Calculated properties

Q: What does HSE06@PBE give for Hf3ZrO8 (Pmm2) (+1% uniaxial strain along [001])?
A: The theoretical band gap is 6.38 eV.

Task: estimate the HSE06@PBE result for cadmium metagermanate (CdGeO3) (R-3c) (biaxially strained by -2% in the (0001) plane).
Answer: theoretical band gap 2.99 eV

Q: What does HSE06 give for H2O (P42nm) (+3.6% uniaxial strain along [001], other dimensions held)?
A: The theoretical band gap is 7.46 eV.
In experiments on unstrained H2O (ice, P63/mmc), the optical gap is 7.4 eV (ultraviolet absorption edge).

Q: What does HSE03 give for Zn2BVO6 (R3)?
A: The theoretical band gap is 3.58 eV.

Q: What does optB88-vdW give for anatase TiO2 (I41/amd) (+1.5% biaxial strain in the (001) plane)?
A: The theoretical band gap is 1.91 eV.
Experiment gives unstrained TiO2 (anatase, I41/amd) a band gap of 3.2 eV.

Task: estimate the r2SCAN+rVV10 result for SnGeSTe (R3m) (shear strain of +1.12% between the [1-100] and [0001] directions).
Answer: theoretical band gap 0.42 eV

Q: What does PBE give for Ba2AlPSe6 (P4/mmm) (using the Ba2AlVSe6 cell parameters)?
A: The theoretical band gap is 0.00 eV.

Q: What does PBEsol give for Al3InN4 (I4/mmm)?
A: The theoretical band gap is 2.23 eV.